First-principles data

Formula; Space group; System; experimental value; Method; Result
HfTiAsSb; P6_3mc; -; -; hybrid DFT (HSE06); "mean density of states in a window of roughly ±0.2 eV centred on E_F 0.271 states/eV per atom; Voigt–Reuss–Hill shear modulus 57.05 GPa; polycrystalline Young's modulus (Hill) 143.1 GPa; C11 140.0 GPa; C12 49.53 GPa; C13 86.43 GPa"
L10 FePt; P4/mmm; -; ordered moment 2.8 μB (for Fe, by neutron diffraction, on a bulk sample); r2SCAN+SOC; "mean density of states in a window of roughly ±0.2 eV centred on E_F 0.625 states/eV per atom; max. atomic spin moment m_s 3.232 Bohr magnetons; maximum absolute local orbital moment 0.060 Bohr magnetons"
TaCu2; Fd-3m; (110) in-plane biaxial strain of +1.6%; -; MS2; mean density of states in a window of roughly ±0.2 eV centred on E_F 1.763 states/eV per atom
ordered Sn0.5Si0.5N; P-6m2; -; -; r2SCAN+rVV10; "mean density of states in a window of roughly ±0.2 eV centred on E_F 0.479 states/eV per atom; mean Fermi velocity ⟨v_F⟩ 4.225 10⁵ m/s"
Ta2Ru4CoNi; P4/mmm; -3% uniaxial strain along [001]; -; r2SCAN+rVV10; mean density of states in a window of roughly ±0.2 eV centred on E_F 0.983 states/eV per atom
AgAuSn; F-43m; -; -; MN15-L; "mean density of states in a window of roughly ±0.2 eV centred on E_F 0.356 states/eV per atom; mean Fermi velocity ⟨v_F⟩ 11.77 10⁵ m/s"
VHg; P2_1/m; -; -; DFT (r2SCAN); "mean density of states in a window of roughly ±0.2 eV centred on E_F 0.816 states/eV per atom; mean Fermi velocity ⟨v_F⟩ 3.556 10⁵ m/s"
PbCaFeN2; C2/m; -; -; DFT-PBEsol; "mean density of states in a window of roughly ±0.2 eV centred on E_F 0.436 states/eV per atom; spin polarization near the Fermi level 33.02 %; max. atomic spin moment m_s 1.309 Bohr magnetons"
PdO2F; C222_1; -; -; OFR2; mean density of states in a window of roughly ±0.2 eV centred on E_F 0.479 states/eV per atom
HfCo2NiSi5; P3m1; +1.6% uniaxial strain parallel to [0001]; -; DFT (r2SCAN); "mean density of states in a window of roughly ±0.2 eV centred on E_F 0.347 states/eV per atom; total energy per atom referenced to zero strain 1.945 meV/atom; tension-positive uniaxial stress 2.975 GPa"
Y6NiGe2; P-62m; +2% biaxial strain in the (10-10) plane, other dimensions held; -; DFT (LDA); mean density of states in a window of roughly ±0.2 eV centred on E_F 1.450 states/eV per atom
PtSiCSn; Pmm2; -; -; DFT-PBEsol; mean density of states in a window of roughly ±0.2 eV centred on E_F 0.323 states/eV per atom